DFT results

PBE predicts that cubic C (carbon) in No. 227 has a Voigt–Reuss–Hill shear modulus of 520.0 GPa, a Hill-averaged Young's modulus of 1114 GPa, a C11 of 1051 GPa, a C12 of 124.0 GPa and a C44 of 561.3 GPa. When it is measured, the shear modulus is 535.7 GPa (diamond, 298 K, isotropic average), the Young's modulus is 1140 GPa (diamond, approximate), the C11 is 1076.4 GPa (cubic, 298 K), the C12 is 125 GPa (cubic, single crystal) and the C44 is 576 GPa (diamond, 300 K). PBEsol gives tetragonal Ga3NP2 in No. 119 (biaxial ε∥ = -0.75%, (001) plane) (remark: doubtful) a half-trace of the in-plane stress tensor (compression negative) of -1.399 GPa. LDA predicts that gamma-VH2 in Fm-3m has a DOS within ~0.2 eV of EF of 0.454 states/eV per atom and an average Fermi velocity of 3.539 10⁵ m/s. r2SCAN gives chalcopyrite lithium gallium selenide an electron effective mass m* of 0.28 m0. LDA gives hcp zirconium (remark: doubtful) an average Fermi velocity of 2.929 10⁵ m/s. PBEsol gives fluorite-type PtGa2 a crystal density of 10.70 g/cm^3, an average nearest-neighbor distance ⟨dNN⟩ of 2.564 Å, a lattice parameter along the a axis of 5.922 Å and an average Pt-site bond length (8 nearest neighbors) of 2.564 Å. In experiments on it, a = 5.92 Å (fluorite, 298 K). revTPSS gives spinel magnesium orthosilicate (at a pressure of 2.5 GPa) a volume of 9 Å^3/atom. When Mg2SiO4 (Fd-3m) at ambient pressure is measured, the volume is 9.36 Å³/atom (diffraction). PBE predicts that cubic Al (aluminum) in No. 225 has a volume of 16 Å^3/atom. When it is measured, the volume is 16.41 Å³/atom (diffraction). PBEsol gives hcp rhenium in No. 194 (at a pressure of 10 GPa) a DOS within ~0.2 eV of EF of 0.767 states/eV per atom, an intraband plasma frequency ωp (isotropic average) of 7.962 eV, an intraband plasma energy for polarisation parallel to the basal plane of 7.344 eV, an intraband plasma frequency ωp (E ∥ c) of 9.072 eV, a ρ0λ averaged over transport directions of 5.660 10⁻¹⁶ Ω m² and a ρ0λ within the basal plane of 6.608 10⁻¹⁶ Ω m². vdW-DF-C09 predicts that IrO2 in P42/mnm has a DOS within ~0.2 eV of EF of 0.473 states/eV per atom. PBE predicts that tetragonal TiTaAl2 in No. 123 (remark: doubtful) has an average Fermi velocity of 3.776 10⁵ m/s. PBE predicts that wurtzite copper(I) iodide has a mh* (harmonic average over directions) of 0.502 m0. Experiment gives CuI (γ, F-43m) a hole mass of 1.4 m_e. PBEsol gives 3R-copper aluminum oxide a C33 of 583.4 GPa, a C44 of 39.31 GPa, a νH of 0.303, a longitudinal acoustic velocity (polycrystalline average) of 7.580 km s⁻¹, a polycrystalline shear wave velocity of 4.029 km s⁻¹ and an elastic Debye temperature θD of 623.7 K. r2SCAN gives zinc-blende indium phosphide (biaxial ε∥ = +1%, (111) plane) an electron effective mass m* of 0.07 m0. As measured, unstrained InP (F-43m) has an electron mass of 0.077 m_e (at Γ). r2SCAN predicts that Au in Fm-3m has a λep of 0.206 and an electron mean free path at 300 K of 30.72 nm. In the lab, it shows an electron–phonon coupling constant of 0.13 (femtosecond pump-probe reflectivity). MS2 predicts that zinc-blende GaSb in F-43m (at 3 GPa) has an electron effective mass m* of 0.13 m0. Measurements on GaSb (F-43m) at ambient pressure find an electron mass of 0.042 m_e. r2SCAN gives PtS in P42/mmc (-3% biaxial strain in the (001) plane) a strain component in the direction normal to (001) of 2.488 %. HSE06 gives lonsdaleite silicon (at a pressure of 2 GPa) a theoretical electronic band gap of 0.9 eV. Measurements on Si (4-layer polytype, P63/mmc) at ambient pressure find a band gap of 1.2 eV (optical transmission). r2SCAN predicts that Pd in Fm-3m (+3.38% shear strain between [110] and [001]) has a theoretical electronic band gap of 0.0 eV. When unstrained Pd (Fm-3m) is measured, the band gap is 0 eV (a metal, no gap). PET-OMAD-S (machine-learned potential) predicts that cubic ZrHg3 in No. 221 has a longitudinal acoustic velocity (polycrystalline average) of 3.200 km s⁻¹, a polycrystalline shear wave velocity of 1.474 km s⁻¹ and an elastic Debye temperature θD of 180.1 K. r2SCAN gives TaNbSi in P3m1 a volume of 18 Å^3/atom. PBEsol predicts that tetragonal AlInP2 in No. 115 has an average lattice thermal conductivity at 300 K of 33.37 W/(m·K), an in-plane (⊥ c) lattice thermal conductivity at 300 K of 36.79 W/(m·K), a phonon thermal conductivity along the c-axis at 300 K of 26.52 W/(m·K) and a κl,avg (300 K, no isotope scattering) of 33.45 W/(m·K). PBE predicts that AlSb in F-43m (-1.5% biaxial strain in the (110) plane) has a theoretical electronic band gap of 1.0 eV. Experiment gives unstrained AlSb (F-43m) a band gap of 1.58 eV (indirect). GW (G₀W₀@PBE) gives B3 beryllium telluride a theoretical electronic band gap of 2.7 eV. As measured, it has a band gap of 2.7 eV (zincblende).